Computed values

Compound & Case & Method & Volume [Å³/atom] & lab value \\
\hline
bcc La & P = 4 GPa & MACE-MPA-0 (machine-learned potential) & 32 & La (Fm-3m) at ambient pressure: volume = 37.13 Å³/atom (diffraction) \\